{"compound": "tetragonal Ti2CrIr2CuGa2", "space_group": "P-4m2", "system": "uniaxial [100] strain of +0.5%", "method": "DFT (PBEsol)", "unit cell dimension c [Å]": 6.011, "density ρ [g/cm3]": 11.18, "mean nearest-neighbor separation [Å]": 2.593, "minimum first-shell distance around Cu [Å]": 2.597, "longest Cu–X distance (X = first-shell neighbor) [Å]": 2.628, "mean transverse strain ε_trans [%]": -0.162}
{"compound": "hexagonal FePdS2", "space_group": "P-6m2", "system": "pressurized to 8 GPa", "method": "DFT (PBEsol)", "remark": "doubtful", "unit cell dimension c [Å]": 7.209}
{"compound": "tetragonal CoPt2Ni9", "space_group": "P4/mmm", "system": "uniaxial [100] strain of +0.8%", "method": "DFT (r2SCAN)", "unit cell dimension c [Å]": 10.59, "density ρ [g/cm3]": 11.75, "mean nearest-neighbor separation [Å]": 2.495, "minimum first-shell distance around Pt [Å]": 2.552, "longest Pt–X distance (X = first-shell neighbor) [Å]": 2.579, "mean transverse strain ε_trans [%]": -0.288}
{"compound": "tetragonal WVO4", "space_group": "I41md", "system": "uniaxial [100] strain of -1.5%", "method": "DFT (r2SCAN)", "unit cell dimension c [Å]": 5.650, "density ρ [g/cm3]": 7.958, "mean nearest-neighbor separation [Å]": 1.921, "minimum first-shell distance around V [Å]": 1.856, "longest V–X distance (X = first-shell neighbor) [Å]": 2.159, "mean transverse strain ε_trans [%]": 0.397}
{"compound": "tetragonal Mo4CrSi3", "space_group": "I4/mcm", "system": "ε_biax = -1% in the (100) plane", "method": "DFT (r2SCAN)", "unit cell dimension c [Å]": 4.725, "density ρ [g/cm3]": 7.986, "mean nearest-neighbor separation [Å]": 2.476, "minimum first-shell distance around Cr [Å]": 2.362, "longest Cr–X distance (X = first-shell neighbor) [Å]": 2.458, "strain perpendicular to the (100) plane [%]": 0.804}
{"compound": "rhombohedral Ga3Al2PSb4", "space_group": "R3m", "system": "uniaxial [11-20] strain of -2.4%", "method": "DFT (r2SCAN)", "unit cell dimension c [Å]": 52.45, "density ρ [g/cm3]": 4.795, "mean nearest-neighbor separation [Å]": 2.555, "minimum first-shell distance around Al [Å]": 2.617, "longest Al–X distance (X = first-shell neighbor) [Å]": 2.671, "mean transverse strain ε_trans [%]": 0.571}
{"compound": "rhombohedral KPdF6", "space_group": "R-3m", "system": "uniaxial [1-100] strain of -3.6%", "method": "DFT (r2SCAN)", "unit cell dimension c [Å]": 7.229, "density ρ [g/cm3]": 3.839, "mean nearest-neighbor separation [Å]": 1.975, "minimum first-shell distance around K [Å]": 2.625, "longest K–X distance (X = first-shell neighbor) [Å]": 2.922, "mean transverse strain ε_trans [%]": 1.014}
{"compound": "hexagonal Fe2Ni7", "space_group": "P-62m", "system": "ε_biax = -2.4% in the (10-10) plane", "method": "DFT (r2SCAN)", "unit cell dimension c [Å]": 2.388, "density ρ [g/cm3]": 9.149, "mean nearest-neighbor separation [Å]": 2.347, "minimum first-shell distance around Fe [Å]": 2.313, "longest Fe–X distance (X = first-shell neighbor) [Å]": 2.508, "strain perpendicular to the (10-10) plane [%]": 1.897}
{"compound": "rhombohedral Ga5Al3As8", "space_group": "R3m", "system": "uniaxial [11-20] strain of +0.5%", "method": "DFT (r2SCAN)", "unit cell dimension c [Å]": 78.49, "density ρ [g/cm3]": 4.671, "mean nearest-neighbor separation [Å]": 2.455, "minimum first-shell distance around As [Å]": 2.451, "longest As–X distance (X = first-shell neighbor) [Å]": 2.463, "mean transverse strain ε_trans [%]": -0.113}
{"compound": "tetragonal TiMoRu2", "space_group": "P4/mmm", "system": "ε_biax = -0.8% in the (100) plane", "method": "DFT (r2SCAN)", "unit cell dimension c [Å]": 6.495, "density ρ [g/cm3]": 9.963, "mean nearest-neighbor separation [Å]": 2.628, "minimum first-shell distance around Ti [Å]": 2.594, "longest Ti–X distance (X = first-shell neighbor) [Å]": 2.594, "strain perpendicular to the (100) plane [%]": 0.666}
{"compound": "tetragonal Eu2STe", "space_group": "P4/mmm", "system": "uniaxial [100] strain of +2%", "method": "DFT (PBEsol)", "unit cell dimension c [Å]": 6.093, "density ρ [g/cm3]": 6.760, "mean nearest-neighbor separation [Å]": 3.047, "minimum first-shell distance around Eu [Å]": 3.047, "longest Eu–X distance (X = first-shell neighbor) [Å]": 3.058, "mean transverse strain ε_trans [%]": -0.560}
{"compound": "rhombohedral GeI3", "space_group": "R-3", "system": "ε_biax = +3% in the (10-10) plane", "method": "HSE06+D3", "unit cell dimension c [Å]": 24.16, "density ρ [g/cm3]": 3.843, "mean nearest-neighbor separation [Å]": 2.503, "minimum first-shell distance around I [Å]": 2.512, "longest I–X distance (X = first-shell neighbor) [Å]": 2.516, "strain perpendicular to the (10-10) plane [%]": -1.046}
{"compound": "trigonal Li2Ti7Nb6O30", "space_group": "P3", "system": "uniaxial [1-100] strain of -3%", "method": "hybrid DFT (HSE06)", "unit cell dimension c [Å]": 23.41, "density ρ [g/cm3]": 4.410, "mean nearest-neighbor separation [Å]": 1.851, "minimum first-shell distance around Li [Å]": 1.883, "longest Li–X distance (X = first-shell neighbor) [Å]": 2.030, "mean transverse strain ε_trans [%]": 0.843}
{"compound": "tetragonal Ba3In2O6", "space_group": "I4/mmm", "system": "uniaxial [100] strain of -0.75%", "method": "DFT (r2SCAN)", "unit cell dimension c [Å]": 21.68, "density ρ [g/cm3]": 6.401, "mean nearest-neighbor separation [Å]": 2.254, "minimum first-shell distance around Ba [Å]": 2.562, "longest Ba–X distance (X = first-shell neighbor) [Å]": 2.785, "mean transverse strain ε_trans [%]": 0.308, "measured": "unstrained Ba3In2O6 (I4/mmm): a = 4.192, c = 21.689 Å (diffraction)"}
{"compound": "trigonal niobium hemicarbide", "space_group": "P-3m1", "system": "ε_biax = +1.5% in the (10-10) plane", "method": "DFT (r2SCAN)", "unit cell dimension c [Å]": 5.055, "density ρ [g/cm3]": 7.621, "mean nearest-neighbor separation [Å]": 2.187, "minimum first-shell distance around C [Å]": 2.187, "longest C–X distance (X = first-shell neighbor) [Å]": 2.216, "strain perpendicular to the (10-10) plane [%]": -1.174, "measured": "unstrained Nb2C (Mo2C type, P-3m1): a = 3.122, c = 4.964 Å, density 7.85 g/cm³ (x-ray)"}
{"compound": "MgY2Ni9", "space_group": "R3m", "system": "-1.5% biaxial strain in the (10-10) plane", "method": "DFT (PBEsol)", "unit cell dimension c [Å]": 23.32, "density ρ [g/cm3]": 7.698, "mean nearest-neighbor separation [Å]": 2.474, "minimum first-shell distance around Ni [Å]": 2.364, "longest Ni–X distance (X = first-shell neighbor) [Å]": 2.452, "strain perpendicular to the (10-10) plane [%]": 1.404}